Computed values

triclinic As2 Ba3 N8 O6 P4 (space group P-1), +1.2% [001] uniaxial strain by HSE06 → calculated lowest direct band-gap energy E_dir 5.309 eV, strain energy E_s 0.945 meV per atom, axial stress under uniaxial loading (tensile positive) 1.835 GPa
hexagonal dilithium peroxide (space group P-6m2) by Hartree-Fock → calculated lowest direct band-gap energy E_dir 14.44 eV; vs measured: LiO (P63/mmc): optical gap 3.0 eV (powder, 295 K, UV/Vis diffuse reflectance)
orthorhombic B3 N1 P2 (space group Imm2) by evGW@r2SCAN → calculated lowest direct band-gap energy E_dir 2.201 eV
cubic red copper oxide (space group Pn-3m), +2% (110) biaxial strain by PBE0 → calculated lowest direct band-gap energy E_dir 2.721 eV; vs measured: unstrained Cu2O (Pn-3m): band gap 2.2 eV (direct)
tetragonal C5 Pb1 Si4 (space group I-4m2) by GFN1-xTB (tight binding) → calculated lowest direct band-gap energy E_dir 1.952 eV
Mg2BeCdS4 (space group R3m) by r2SCAN0 → calculated lowest direct band-gap energy E_dir 4.242 eV
rhombohedral tungsten(IV) oxide (space group R3m) by HSE06+D3(BJ) → calculated lowest direct band-gap energy E_dir 2.343 eV
Cd2SSe (space group Pmn21) by r2SCANh → calculated lowest direct band-gap energy E_dir 1.750 eV
RaCd2Sb2 (space group P-3m1) by r2SCAN → calculated lowest direct band-gap energy E_dir 0.198 eV
tetragonal Ag1 As1 Li2 S4 (space group I-42m), +3% (100) biaxial strain by HSE03+SOC → calculated lowest direct band-gap energy E_dir 2.581 eV
YBi3O4Se2 (space group Amm2), -0.5% biaxial strain in the (001) plane by HSE12s → calculated lowest direct band-gap energy E_dir 2.612 eV
monoclinic K1 La1 O6 Ti2 (space group C2/m), +1% [010] uniaxial strain by LDA → calculated lowest direct band-gap energy E_dir 3.392 eV